Simulation summary

Formula, Space group, System, observed, Theory, Remark, Calculated band gap [eV]
Mg4SnSiO8, F-43m, -, -, HSE06, -, 5.04
TlLiIBr, No. 160, -, -, HSEsol, -, 2.48
MnCdV2O7, No. 5, -, -, HSE06, not the ground state; doubtful: the result may owe much to the strain of another method's geometry, 1.18
CdI2-type HfSe2, -, -, "band gap 1.31 eV (20 K, transmittance and thermoreflectance)", rev-vdW-DF2, -, 0.22
GaN, R-3m, "(11-20) surface, 9.4 Å film", "bulk GaN (hexagonal, P63mc): band gap 3.45 eV", PBE+D3(BJ), -, 0.59
ordered W0.5Mo0.5O3, No. 6, "two-dimensional structure, 1 layer", -, HSE06@PBE, -, 2.75
ordered Cd0.2Hg0.2Zn0.6S, No. 160, -, -, r2SCAN, -, 1.23
CrB-type NbB, -, "(001) surface, 4.7 Å film", "bulk NbB (B_f, Cmcm): band gap 0 eV (a metal, no gap)", vdW-DF-C09, -, 0.00
Ag2Cu2Al, No. 160, "(11-20) surface, 5.6 Å film", -, PBEsol, -, 0.00
SnGeS2, P21/m, "sheet, 2 layers", -, rev-vdW-DF2, -, 0.88
Pb3Zr2TiO9, Cm, -, -, r2SCANh, -, 4.02
S, No. 5, -, S (Fddd): band gap 2.5 eV, PBE+D3(BJ), -, 1.84
ordered Mg0.25Cd0.25Zn0.5O, No. 156, -, -, HSE06@PBE, -, 1.97
ScIn3O6, No. 146, -, -, PBE0, -, 4.41
ordered Ge0.5Si0.5O2, No. 65, "(010) surface, 15.3 Å film", -, PBE+D3(BJ), -, 2.17
CdHgTe2, R3m, "(11-20) surface, 9.4 Å film", -, HSE06, -, 1.55
BiVC2, -, sheet, -, HSEsol, -, 1.04
Sc4Pd3PtSb4, P-43m, -, -, PBE, -, 0.16
RuGe, No. 221, "(110) surface, 8.5 Å film", "bulk RuGe (B20 cubic, P213): band gap 0.15 eV (ceramic, electrical resistivity)", HSE06, -, 0.00
fluorite CdF2, No. 225, "(110) surface, 5.6 Å film", bulk CdF2 (Fm-3m): band gap 8.0 eV (approximate value), LDA, -, 2.79
InAl2P3, No. 156, -, -, PBE+D3, -, 1.34
ordered Mg0.25Zn0.75O, No. 8, -, "Mg0.25Zn0.75O (alloy, P63mc): band gap 3.83 eV (film, optical absorption)", HSE06@PBE, -, 3.13
BaLaCuBO5, No. 100, -, -, r2SCAN, -, 0.00
Sb3GaS4Te2, No. 8, -, -, rev-vdW-DF2, -, 0.47
Hg2GeO4, No. 70, "two-dimensional structure, 1 layer", -, LDA, doubtful: it relaxed to a cell whose proportions differ from the given one's by over 8%, 2.60
LaBi3Al4O12, Im-3m, -, -, r2SCAN, -, 2.94
Mg2CdPbF8, I4/mmm, -, -, r2SCAN, -, 4.32
zinc-blende SiGe, F-43m, "(110) surface, 15.7 Å film, hydrogen-capped", "Si0.5Ge0.5 (alloy, amorphous): optical gap 1.43 eV (film, hydrogenated a-Si,Ge:H, about 50 at.% Ge, magnetron sputtered, Tauc plot)", HSE06@PBE, -, 1.44
GaP, -, "(11-20) film, about 8 Å thick, with As for the outermost P", -, PBE+D3, -, 1.66
Ga3Te2Se, -, sheet, -, PBE, -, 1.44
IrCo2Ni, -, "slab model of the (100) surface, about 10 Å thick ({100} on the underlying tetragonal axes), with Pt for the outermost Co", -, r2SCAN, -, 0.00
rhombohedral GeTe, -, "(11-20) surface, 12.5 Å film", "bulk GeTe (R3m): optical gap 0.8 eV (crystalline, approximate absorption edge, probably Burstein-shifted above the true gap)", HSE06@PBE, -, 0.93